{"compound": "Mn6IrGa(111) surface", "space_group": "Fm-3m", "method": "DFT-r2SCAN", "γ_surf [J/m2]": 1.53}
{"compound": "Cr", "space_group": "Pm-3n", "system": "no spin", "method": "DFT-r2SCAN", "E_form [eV per atom]": 0.35}
{"compound": "Ca2OSe", "space_group": "Cmcm", "method": "DFT-r2SCAN", "magnetization M [Bohr magnetons per atom]": 0.00}
{"compound": "HfFeAs2", "space_group": "P4/nmm", "method": "r2SCAN+rVV10", "mass density [g/cc]": 9.73, "atomization energy per atom [eV per atom]": 5.03, "D(EF) [per eV per atom]": 0.421}
{"compound": "Fe2ZrS7", "space_group": "Pmn21", "method": "r2SCAN+rVV10", "mass density [g/cc]": 3.82, "energy above the convex hull of competing phases [meV per atom]": 212, "atomization energy per atom [eV per atom]": 4.44}
{"compound": "CuTaO3", "space_group": "P-1", "method": "DFT-r2SCAN", "bulk elastic modulus [GPa]": 59}
{"compound": "allabogdanite (Fe2P)", "space_group": "Pnma", "lab value": "Fe2P (P-62m): ordered moment = 1.7 μB (single crystal, for Fe, 77 K, polarized neutron diffraction at liquid-nitrogen temperature); Fe2P (hexagonal Fe2P type, P-62m): saturation moment per atom = 0.9567 μB (magnetisation)", "method": "DFT-r2SCAN", "maximum local magnetic moment [Bohr magnetons]": 2.72, "saturation magnetization [T]": 1.07, "magnitude of the spin polarization at the Fermi level [%]": 50, "energy change from FM to the most stable non-FM ordering [meV per magnetic atom]": 125}
{"compound": "MnSi2", "space_group": "Fddd", "method": "DFT-r2SCAN", "bulk elastic modulus [GPa]": 169}